compound & symmetry & case & method & remark & result & lab value \\
\hline
Ag3In & - & (111) film, about 10 Å thick, with Li for the outermost Ag & DFT (LDA) & - & electron work function 3.73 eV & - \\
FeCo2Ni3 & C2/m & (100) surface, 4.0 Å film & DFT-PBEsol & - & average nearest-neighbour interatomic distance 2.375 Å; distance between the top and bottom atomic planes of the slab 2.058 Å; minimum distance between any two atoms 2.361 Å & - \\
MnGeO$_3$ ilmenite & - & point defect $\mathrm{V_{Ge}}^{0}$, 40-atom supercell, referenced to the pure elements & DFT-PBEsol & - & energy of formation 2.00 eV & - \\
(010)-oriented HfVSi$_4$ surface & Amm2 & thickness t = 3.6 Å & DFT-PBE & - & electron work function 4.52 eV & - \\
Lu2Si2O7 & C2/m & (110) surface, 5.3 Å film & PET-OMAD-S (machine-learned potential) & - & specific surface energy 0.88 J m-2 & - \\
ScAlN2 & R3m & (11-20) surface, 9.8 Å film & PET-OMAD-S (machine-learned potential) & - & specific surface energy 1.47 J m-2 & - \\
(11$\bar{2}$0)-oriented Cd$_2$SeTe surface & R3m & thickness t = 4.5 Å & DFT-PBEsol & - & specific surface energy 0.24 J m-2 & - \\
ZnBi2Se4 & R-3m & - & PET-MAD-S 1.6+D3(BJ) (machine-learned potential) & - & mean atomic volume 25.5 Å^3/atom & - \\
(110)-oriented Li$_2$MgTl surface & Fm$\bar{3}$m & thickness t = 4.7 Å & DFT-PBEsol & - & specific surface energy 0.59 J m-2 & - \\
GaAs & I$\bar{4}$m2 & point defect $\mathrm{Sn_{As}}$, -3% (001) epitaxial strain, dopant fraction 1/16 & DFT-PBEsol & doubtful & substitution energy E$_{sub}$ 1.53 eV & - \\
(110)-oriented bcc Sr surface & - & thickness t = 13.2 Å & PW91 & - & theoretical VBM–CBM gap 0.00 eV & bulk Sr (Fm-3m): band gap 0 eV (a metal, no gap) \\
TiWGe2Si2 & F222 & - & PET-OMat-S (machine-learned potential) & - & bulk elastic modulus 168 GPa & - \\
δ-GaSe & - & two-dimensional crystal, thickness 1 layer & r2SCAN+D3(BJ) & - & enthalpy of formation -0.63 eV atom⁻¹ & - \\
orthorhombic tridymite (SiO$_2$) & C222$_1$ & (110) surface plane, thickness t = 13.1 Å & HSEsol & - & theoretical lowest direct band-gap energy E$_{dir}$ 3.171 eV & bulk SiO2 (P42/mnm): optical gap 8.75 eV (single crystal, 290 K, optical absorption threshold) \\
rock-salt SnAs & - & - & DFT-PBEsol & - & length of lattice vector a 5.717 Å; volumetric mass density 6.881 g cm⁻³; average nearest-neighbour interatomic distance 2.859 Å; minimum distance between any two atoms 2.859 Å & a = 5.725 Å (rock salt) \\
NiCdAl$_4$ & C2/m & - & DFT-PBEsol & - & mean atomic volume 17.5 Å^3/atom & - \\
ZrTiSi$_2$O$_8$ & P1 & - & DFT-PBEsol & - & average distance from Zr to its 4 nearest neighbors 1.945 Å & - \\
(0001)-oriented Nb$_2$Mn surface & P$\bar{3}$m1 & thickness t = 8.5 Å & DFT-PBE & doubtful & average nearest-neighbour interatomic distance 2.630 Å; distance between the top and bottom atomic planes of the slab 7.086 Å; minimum distance between any two atoms 2.591 Å & - \\
(10$\bar{1}$0)-oriented NbReSi surface & P$\bar{6}$2m & thickness t = 17.7 Å & DFT-PBE & - & electron work function 4.58 eV & - \\
1T-VTe$_2$ & P$\bar{3}$m1 & two-dimensional crystal, N = 4 layers & r2SCAN+D3(BJ) & - & net magnetization 0.44 μ_B/atom & - \\
CaIn$_3$Sn$_3$Zr & P4mm, no. 99 & neutral point defect Vac$_\text{Ca}$, 32-atom cell, μ$_i$ = μ$_i$(pure element) & PET-OMat-S (machine-learned potential) & - & energy of formation 1.56 eV & - \\
Ge$_8$S$_4$Te$_3$Se & Cm & - & rev-vdW-DF2 & - & enthalpy of formation -0.22 eV atom⁻¹ & - \\
Ti & Fm-3m & - & DFT-PBEsol & - & length of lattice vector a 4.056 Å; volumetric mass density 4.765 g cm⁻³; average nearest-neighbour interatomic distance 2.868 Å; minimum distance between any two atoms 2.868 Å & Ti (P63/mmc): density 4.5 g/cm³ (wire); Ti (fcc, Fm-3m): a = 4.116 Å (film, nanostructure, nanocrystalline, ECR plasma sputtered on NaCl, X-ray and electron diffraction) \\
(110)-oriented AuPt surface & P4/mmm & thickness t = 9.9 Å & DFT-PBEsol & - & specific surface energy 1.67 J m-2 & - \\
CdHgSeTe & P3m1 & - & Stillinger-Weber (force field) & - & bulk elastic modulus 47 GPa & - \\
Cd3S2Se & P3m1 & (11-20) surface, 8.5 Å film & Stillinger-Weber (force field) & - & specific surface energy 0.86 J m-2 & - \\
RuNiSi$_4$ & R$\bar{3}$m & - & DFT-PBE & - & theoretical VBM–CBM gap 0.00 eV & - \\
Sn$_2$GeSiO$_8$ & C2/m & - & RPBE & - & enthalpy of formation -1.61 eV atom⁻¹ & - \\
(010)-oriented Ga$_3$PAs$_2$ surface & Imm2 & thickness t = 5.9 Å & DFT-PBEsol & - & IP 5.18 eV & - \\
Sn$_3$SiO$_8$ & R$\bar{3}$ & - & HSE06@PBE & - & theoretical largest energy gap near the Fermi level 2.989 eV; theoretical energy gap between occupied and unoccupied states 2.989 eV & - \\
TiIrSi2 & - & (010) film, about 9 Å thick (on the ordered crystal's own axes) & DFT-PBEsol & - & DOS near E$_F$ (about ±0.2 eV) 0.701 states/eV per atom & - \\
Zr2SnSiO8 & I-4m2 & - & DFT-PBE & - & length of lattice vector a 6.803 Å; lattice constant c 6.438 Å; volumetric mass density 5.096 g cm⁻³; average nearest-neighbour interatomic distance 1.857 Å; minimum distance between any two atoms 1.660 Å & - \\